First-principles data

| Formula | Symmetry | Case | observed | Functional | Result |
|---|---|---|---|---|---|
| TiFeH2 | Cmmm | -2.4% biaxial strain in the (001) plane | unstrained TiFeH2 (phase not stated): density 5.47 g/cm³ | DFT (PBE) | lattice constant a 5.986 Å; lattice constant b 6.858 Å; lattice constant c 2.827 Å; density 6.051 g/cm³; mean distance to the nearest neighbour 1.807 Å; shortest distance from H to its first shell of neighbours 1.734 Å |
| Mo2SeTe3 | P3m1 | - | - | rVV10 | lattice constant a 3.537 Å; lattice constant c 27.89 Å; density 7.185 g/cm³; mean distance to the nearest neighbour 2.704 Å |
| Ga2Al4AsPSb4 | P3m1 | ε_biax = -1.6% in the (0001) plane | - | DFT (PBE) | lattice constant a 4.191 Å; lattice constant c 21.05 Å; density 4.358 g/cm³; mean distance to the nearest neighbour 2.543 Å; shortest distance from As to its first shell of neighbours 2.492 Å; longest distance from As to its first shell of neighbours 2.535 Å |
| dysprosium terbium manganese carbide (DyTbMn8C2) | P6/mmm | - | - | DFT (PBE) | lattice constant a 5.152 Å; lattice constant c 6.794 Å |
| gallium aluminum phosphide (Ga5AlP6) | Cm | ε_biax = +1.5% in the (001) plane | - | DFT (PBEsol) | lattice constant a 14.49 Å; lattice constant b 3.896 Å; lattice constant c 9.074 Å; density 3.786 g/cm³; mean distance to the nearest neighbour 2.360 Å; shortest distance from Ga to its first shell of neighbours 2.352 Å |
| Al2In2BiAs2Sb | Pmm2 | uniaxial strain ∥ [010]: -1% | - | DFT (PBE) | lattice constant a 4.451 Å; lattice constant b 8.660 Å; lattice constant c 6.290 Å; density 5.233 g/cm³; mean distance to the nearest neighbour 2.628 Å; shortest distance from Al to its first shell of neighbours 2.546 Å |
| Ga4SeS3 | P3m1 | - | - | PBE+D3(BJ) | lattice constant a 3.632 Å; lattice constant c 15.52 Å; density 4.253 g/cm³; mean distance to the nearest neighbour 2.375 Å |
| WZ InP | - | - | InP (P63mc): a = 4.142, c = 6.801 Å (nanostructure, X-ray diffraction); InP (zinc-blende, F-43m): density 4.791 g/cm³ (300 K, X-ray density from lattice constant) | DFT (PBE) | lattice constant a 4.206 Å; lattice constant c 6.902 Å; density 4.580 g/cm³; mean distance to the nearest neighbour 2.577 Å |
| hafnium titanium silicide (HfTi7Si8) | Pm | ε_biax = -3% in the (001) plane | - | DFT (PBEsol) | lattice constant a 4.856 Å; lattice constant b 7.063 Å; lattice constant c 6.714 Å; density 5.324 g/cm³; mean distance to the nearest neighbour 2.432 Å; shortest distance from Ti to its first shell of neighbours 2.490 Å |
| tungsten molybdenum sulfide (W3MoS8) | P-6m2 | ε_biax = -2.25% in the (0001) plane | - | PBE+D3(BJ) | lattice constant a 3.082 Å; lattice constant c 24.44 Å; density 7.465 g/cm³; mean distance to the nearest neighbour 2.392 Å; shortest distance from S to its first shell of neighbours 2.386 Å; longest distance from S to its first shell of neighbours 2.394 Å |
| SnSiGe2 | Cm | - | - | DFT (PBEsol) | lattice constant a 13.61 Å; lattice constant b 4.121 Å; lattice constant c 11.68 Å; density 4.904 g/cm³; mean distance to the nearest neighbour 2.480 Å; β of the conventional cell 115.1 ° |
| In3AlGa2P3As3 | P31m | - | - | DFT (PBE) | lattice constant a 7.127 Å; lattice constant c 13.65 Å; density 4.582 g/cm³; mean distance to the nearest neighbour 2.506 Å; shortest distance from P to its first shell of neighbours 2.472 Å; longest distance from P to its first shell of neighbours 2.585 Å |
| thulium gadolinium palladium germanide (TmGd2Pd4Ge4) | Immm | - | - | PBE+U | lattice constant a 4.230 Å; lattice constant b 7.081 Å; lattice constant c 14.08 Å |
| MnPS3 | C2/m | ε_biax = +0.8% in the (001) plane | MnPS3 (monoclinic layered, C2/m): a = 6.077, b = 10.55, c = 6.805 Å (powder XRD, on the paper's own axes) | rev-vdW-DF2 | lattice constant a 6.041 Å; lattice constant b 10.48 Å; lattice constant c 6.679 Å; density 2.997 g/cm³; mean distance to the nearest neighbour 2.154 Å; shortest distance from P to its first shell of neighbours 2.048 Å |
| CaGa2Si2O8 | P-3c1 | - | - | DFT (PBE) | lattice constant a 5.220 Å; lattice constant c 15.18 Å; density 3.372 g/cm³; mean distance to the nearest neighbour 1.720 Å |
| tin selenide (SnSe2) | Ibam | - | SnSe2 (trigonal, P-3m1): density 6.01 g/cm³ | r²SCAN+D3(BJ) | lattice constant a 6.366 Å; lattice constant b 9.308 Å; lattice constant c 6.652 Å; density 4.662 g/cm³; mean distance to the nearest neighbour 2.553 Å; shortest distance from Se to its first shell of neighbours 2.553 Å |